Within r2SCAN, harmonic, Li₅Sn intermetallic (No. 191) is found to have a min. optical phonon freq. at Γ (DFT-r2SCAN, neg. if imag.) of 35 cm⁻¹, a highest q = 0 phonon frequency from the analytic part of the r2SCAN dynamical matrix of 373 cm⁻¹, a lowest phonon frequency at cell-doubling wave vectors from r2SCAN (negative values denote imaginary modes) of 50 cm⁻¹, a r2SCAN most negative phonon frequency (0 if no imaginary modes) of 0 cm⁻¹, a maximum phonon wavenumber at the r2SCAN level of 401 cm⁻¹ and a r2SCAN phonon frequency averaged over all modes of 239 cm⁻¹.
cesium iron fluoride (CsFeF₃) (No. 15) was studied in r2SCAN+U (remark: the magnetic order is undecided), where its net magnetic moment μ equals 0.80 Bohr magnetons per atom. In the lab, CsFeF3 (6H, P63/mmc) shows a saturation moment per atom of 0.28 μB.
copper tantalum niobium telluride (Cu₆TaNbTe₈) (No. 115) was studied in HSEsol, where its calculated bandgap equals 1.62 eV.
Within DFT (r2SCAN), Cr1 P1 Se3 (No. 36) is found to have a maximum atomic magnetic moment μ_max of 2.90 Bohr magnetons, a magnetisation μ0M of 0.30 T and an energy change from FM to the most stable non-FM ordering of 1 meV per magnetic atom. Measurements on Cr1 P1 Se3 (C2/m) find an ordered moment of 3.2 μB (for Cr, 25 K, neutron powder diffraction).
Within r2SCAN+rVV10, rubidium copper cobalt chloride (Rb₂CuCoCl₆) (No. 139) is found to have an E_f of -1.51 eV atom⁻¹.
Within DFT (r2SCAN), niobium tungsten molybdenum boride (NbW₂MoB₄) (No. 38) is found to have a theoretical density of 11.78 g/cm3, a formation energy with respect to competing phases of 3 meV/atom, an energy of cohesion of 7.14 eV atom⁻¹ and a D(EF) of 0.34 per eV per atom.
NaAlI4 (P21/c) was studied in r2SCAN+rVV10, where its calculated bandgap equals 4.03 eV.
Within r2SCAN+D4, Cl2 N2 S3 (No. 4) is found to have a theoretical density of 2.05 g/cm3 and a formation energy with respect to competing phases of 335 meV/atom.
Within DFT (r2SCAN), Sc₂Tl intermetallic (No. 194) is found to have an atomic volume of 23.0 Å3/atom.
Within r2SCAN+rVV10, Mn2ScSbO6 (P21/c) is found to have a net magnetic moment μ of 0.00 Bohr magnetons per atom.
ReGa₂Sn intermetallic (No. 136) was studied in DFT-PBE, where its E_f equals 0.02 eV atom⁻¹.
lithium copper manganese telluride (LiCuMnTe₂) (No. 43) was studied in DFT (r2SCAN), where its maximum atomic magnetic moment μ_max equals 4.30 Bohr magnetons, its magnetisation μ0M equals 0.00 T and its energy change from FM to the most stable non-FM ordering equals -80.6 meV per magnetic atom.
Within DFT (r2SCAN), mercury molybdenum telluride (HgMo₃Te₃) (No. 176) is found to have a maximum atomic magnetic moment μ_max of 0.04 Bohr magnetons, a magnetisation μ0M of 0.02 T and an absolute spin polarisation at the Fermi level of 13 %.
Cl1 Cr1 O1 (No. 59) (compare: mixture) was studied in PBEsol against the same mixture, where its PBEsol decomposition energy ΔE_decomp (compound minus competing-phase mixture) equals 44 meV/atom.
LiTbMg₄ intermetallic (No. 216) was studied in DFT (r2SCAN), where its theoretical density equals 2.91 g/cm3, its formation energy with respect to competing phases equals 110 meV/atom and its D(EF) equals 0.82 per eV per atom.
Within hybrid DFT (HSE06), wurtzite-derived Mg₂SbN₃ is found to have a calculated smallest direct band-gap energy Eg,dir of 2.70 eV.
potassium silver nickel fluoride (KAgNi₂F₆) (No. 26) was studied in r2SCAN+U fit to orders, Monte Carlo, where its Néel temperature from energy mapping equals 179 K.
Within r2SCAN+rVV10, Reuss's bound at 300 K, Ba(OH)2·H2O (Cm) is found to have a r2SCAN-calculated K_Reuss at room temperature of 41.7 GPa.
Within derived from a Pourbaix diagram (r2SCAN+rVV10, with tabulated energies of ions and oxides), Mo3 S3 Sb1 (No. 148) is found to have a worst-case Pourbaix instability ΔG_pbx normalised per molybdenum atom (pH = 0, E = −0.2 to 0.2 V) of 1.22 eV.
strontium calcium silicide (SrCaSi) (No. 62) was studied in DD-RSH-CAM with spin-orbit coupling, where its calculated Eg^dir − Eg (DD-RSH-CAM) equals 0.02 eV.
Within r2SCAN+U, magnesium nickel rhodium oxide (Mg₂NiRhO₆) (No. 146) is found to have an E_f of -1.71 eV atom⁻¹.
Na5AuSb2 (R-3m) was studied in r2SCAN+rVV10, where its net magnetic moment μ equals 0.00 Bohr magnetons per atom.
ε-Bi₂O₃ was studied in DFT (r2SCAN), where its calculated smallest direct band-gap energy Eg,dir equals 2.70 eV. As measured, Bi2O3 (β, tetragonal, P-421c) has a band gap of 2.58 eV.
Within hybrid DFT (HSE06), B1 Ga1 Li1 O3 (No. 2) is found to have a net magnetic moment μ of 0.00 Bohr magnetons per atom.